Simulation summary

At the HSEsol level, Na4Li7Cu3SnTe9 (C2221) shows a calculated band gap of 0.85 eV. At the r2SCAN level, the (100) surface of BaC3P3O9NH10 (P-1) shows a specific surface energy of 0.28 J/m². According to r²SCAN+DMFT at 600 K with a fixed double counting, paramagnetic, NbTiC2 (R-3m, rhombohedral) has a band gap of the paramagnetic state from DMFT of 0.0 eV, a DMFT mass enhancement of 1.06, a largest instantaneous local magnetic moment along one axis from DMFT of 1.63 μ_B and a largest dynamically screened local magnetic moment along a single axis in the paramagnetic phase (DMFT) of 0.06 μ_B. At the r2SCAN level, Co2Ru5 (P-6) shows a calculated band gap of 0.00 eV. According to AFQMC on cohesion (with the RPA's size correction), MoWBeZnN4 (R3m, rhombohedral) has a cohesive energy from auxiliary-field quantum Monte Carlo of 5.61 eV/atom and a ratio of the correlation contribution to the total cohesive energy of 63 %. According to r2SCAN, NiSiSb (P21/c) has a modulus of elasticity in shear of 67 GPa and a Young's modulus of 169 GPa. According to r2SCAN, phosphorus(V) nitride (P21/c, monoclinic) has a formation energy of -0.40 eV/atom. Experimentally, P3N5 (phase not stated) has a formation enthalpy of -71.4 kcal/mol (298 K). At the r2SCAN level, Mn5Ta4Li6H30 (I-4, tetragonal) shows a bulk elastic modulus of 102 GPa. At the r2SCAN level, Be3NiP2 (Pn-3m, cubic) shows a modulus of elasticity in shear of 70 GPa and a Young's modulus of 180 GPa. According to r²SCAN+rVV10, In2Zn2Se5 (C2, monoclinic) has a formation energy of -0.74 eV/atom. At the r2SCAN level, RbKAgO(NO3) (P2) shows a mean atomic volume of 18.7 Å³ per atom. At the r2SCAN level, Si4CN4 (Pna21, orthorhombic) (non-spin-polarized) shows a calculated band gap of 4.79 eV. According to r²SCAN+U, FeBiBa2O6 (Fm-3m, cubic) has a modulus of elasticity in shear of 84 GPa and a Young's modulus of 210 GPa. At the r2SCAN level, LiMnSe2 (P-31m) shows a calculated band gap of 0.00 eV. At the r²SCAN+rVV10 level, ScSiBi4 (C2/m, monoclinic) shows a ρ_calc of 8.39 g/cc, an energy relative to competing phases of 62 meV per atom, a cohesion energy of 3.44 eV/atom and an electronic density of states at the Fermi level N(E_F) of 0.29 per eV per atom. According to r²SCAN+rVV10, distrontium nitride (R-3m, rhombohedral) has a bulk elastic modulus of 28 GPa. As measured, Sr2N (R-3m) has a bulk modulus of 33 GPa (synchrotron powder XRD in a diamond-anvil cell at room temperature).